Calculated properties

tetragonal perovskite barium titanium oxide, -2% biaxial strain in the (001) plane; DFT (PBEsol) (remark: without LO-TO splitting); highest-frequency Γ mode without LO–TO splitting: 555 cm^-1; vs experiment: unstrained BaTiO3 (tetragonal perovskite, P4mm): highest zone-centre phonon 520 cm⁻¹ (powder, 300 K, Raman spectroscopy)
delta-HAlO<sub>2</sub> (space group No. 31); PBE+D3(BJ) (remark: without LO-TO splitting); highest-frequency Γ mode without LO–TO splitting: 2339 cm^-1; vs experiment: HAlO2 (boehmite, orthorhombic, Cmc21): highest zone-centre phonon 3290 cm⁻¹ (powder, 300 K, FTIR)
ordered Sr<sub>0.5</sub>Ca<sub>0.5</sub>O (space group No. 166); r2SCAN meta-GGA (remark: without LO-TO splitting); highest-frequency Γ mode without LO–TO splitting: 457 cm^-1
GaIn<sub>2</sub>NAs<sub>2</sub> (space group No. 44); DFT (PBE) (remark: without LO-TO splitting); highest-frequency Γ mode without LO–TO splitting: 473 cm^-1
Pb<sub>3</sub>Se<sub>2</sub>Te (space group No. 164), -1.5% biaxial strain in the (0001) plane; PW91 (remark: without LO-TO splitting); highest-frequency Γ mode without LO–TO splitting: 143 cm^-1
wurtzite gallium(III) nitride, +3.6% shear strain between [0001] and [11-20]; DFT (PBE) (remark: without LO-TO splitting); highest-frequency Γ mode without LO–TO splitting: 653 cm^-1; vs experiment: unstrained GaN (P63mc): highest zone-centre phonon 692 cm⁻¹ (300 K, inelastic x-ray scattering)
ordered Si<sub>0.125</sub>Ge<sub>0.875</sub> (space group No. 215), -2% biaxial strain in the (110) plane; r2SCAN meta-GGA (remark: without LO-TO splitting); highest-frequency Γ mode without LO–TO splitting: 410 cm^-1
Zn2NBr, sheet, -1% biaxial strain in its plane; DFT (PBE) (remark: without LO-TO splitting); highest-frequency Γ mode without LO–TO splitting: 585 cm^-1
B2 RuTi (space group No. 221), at 4.5 GPa; DFT-LDA (remark: without LO-TO splitting); highest-frequency Γ mode without LO–TO splitting: 243 cm^-1
zinc-blende ZnS, -2.4% biaxial strain in the (001) plane; DFT (PBE) (remark: without LO-TO splitting); highest-frequency Γ mode without LO–TO splitting: 278 cm^-1; vs experiment: unstrained ZnS (F-43m): highest zone-centre phonon 278 cm⁻¹ (at 16 K, by Raman scattering)
delafossite CuScO<sub>2</sub> (space group No. 166), +2.4% uniaxial strain along [0001], other dimensions held; DFT (PBEsol) (remark: without LO-TO splitting); highest-frequency Γ mode without LO–TO splitting: 651 cm^-1
ordered Hf<sub>0.5</sub>Zr<sub>0.5</sub>O<sub>2</sub> (space group No. 119), +4.5% shear strain between [110] and [001]; DFT (PBEsol) (remark: without LO-TO splitting); highest-frequency Γ mode without LO–TO splitting: 628 cm^-1
ordered Hf<sub>0.5</sub>Ti<sub>0.5</sub>O<sub>2</sub> (space group No. 119); MACE-MPA-0 (machine-learned potential) (remark: without LO-TO splitting); highest-frequency Γ mode without LO–TO splitting: 608 cm^-1
rock-salt VC (space group Fm-3m); DFT (PBE) (remark: without LO-TO splitting); highest-frequency Γ mode without LO–TO splitting: 548 cm^-1
ordered Ga<sub>0.5</sub>Al<sub>0.5</sub>Sb (space group No. 115); PET-MAD-S 1.6 (machine-learned potential) (remark: without LO-TO splitting); highest-frequency Γ mode without LO–TO splitting: 322 cm^-1
HfSSe, 2D sheet; DFT (PBEsol) (remark: without LO-TO splitting); highest-frequency Γ mode without LO–TO splitting: 362 cm^-1
L10 AgAu (space group No. 123), +1% biaxial strain in the (100) plane; SevenNet-l3i5 (machine-learned potential) (remark: without LO-TO splitting); highest-frequency Γ mode without LO–TO splitting: 146 cm^-1
TiO<sub>2</sub> (titania) (space group No. 227), +2.4% biaxial strain in the (001) plane; DFT (PBEsol) (remark: without LO-TO splitting); highest-frequency Γ mode without LO–TO splitting: 974 cm^-1; vs experiment: unstrained TiO2 (rutile, P42/mnm): highest zone-centre phonon 826 cm⁻¹ (B2g, highest Raman-active mode)
ordered Sn<sub>0.2</sub>Ge<sub>0.4</sub>Si<sub>0.4</sub> (space group No. 160); PET-OMAD-S (machine-learned potential) (remark: without LO-TO splitting); highest-frequency Γ mode without LO–TO splitting: 453 cm^-1
SnPbAs<sub>2</sub> (space group No. 160); DFT (PBE) (remark: without LO-TO splitting); highest-frequency Γ mode without LO–TO splitting: 266 cm^-1
BiNaCs<sub>2</sub>F<sub>6</sub> (space group No. 225), on the lattice of Cs2CuBiF6; MACE-MPA-0 (machine-learned potential) (remark: without LO-TO splitting); highest-frequency Γ mode without LO–TO splitting: 439 cm^-1
PbMg<sub>2</sub>Se<sub>2</sub>S (space group No. 36); PET-OMAD-S (machine-learned potential) (remark: without LO-TO splitting); highest-frequency Γ mode without LO–TO splitting: 341 cm^-1
TiScN<sub>2</sub> (space group No. 123), at 10 GPa; DFT-LDA (remark: without LO-TO splitting); highest-frequency Γ mode without LO–TO splitting: 659 cm^-1
Ag2GaBSi2 (space group P-6m2); PET-OMAD-S (machine-learned potential) (remark: without LO-TO splitting); highest-frequency Γ mode without LO–TO splitting: 518 cm^-1
Al<sub>2</sub>In<sub>5</sub>N<sub>7</sub> (space group No. 5); GFN1-xTB (tight binding) (remark: without LO-TO splitting); highest-frequency Γ mode without LO–TO splitting: 489 cm^-1
AlCuTi (space group No. 156); PET-OMat-S (machine-learned potential) (remark: without LO-TO splitting); highest-frequency Γ mode without LO–TO splitting: 291 cm^-1
CdCaCl<sub>4</sub> (space group No. 10); PBE+D4 (remark: without LO-TO splitting); highest-frequency Γ mode without LO–TO splitting: 264 cm^-1
cubic NaBiF6 (sodium hexafluorobismuthate) (space group Fm-3m); DFT (PBEsol) (remark: doubtful; without LO-TO splitting); highest-frequency Γ mode without LO–TO splitting: 557 cm^-1
ordered Rb<sub>0.5</sub>Na<sub>0.5</sub>O<sub>4</sub>Br (space group No. 160); MACE-MPA-0+D3(BJ) (machine-learned potential) (remark: without LO-TO splitting); highest-frequency Γ mode without LO–TO splitting: 855 cm^-1
cubic cadmium(II) telluride, +2.4% biaxial strain in the (001) plane; bond-order (force field) (remark: without LO-TO splitting); highest-frequency Γ mode without LO–TO splitting: 181 cm^-1; vs experiment: unstrained CdTe (F-43m): highest zone-centre phonon 141 cm⁻¹ (Raman scattering)
ScAlO<sub>3</sub> (scandium orthoaluminate) (space group No. 140); DFT (PBE) (remark: without LO-TO splitting); highest-frequency Γ mode without LO–TO splitting: 884 cm^-1
Zr<sub>2</sub>BiAuO<sub>6</sub> (space group No. 123); MACE-MPA-0 (machine-learned potential) (remark: without LO-TO splitting); highest-frequency Γ mode without LO–TO splitting: 686 cm^-1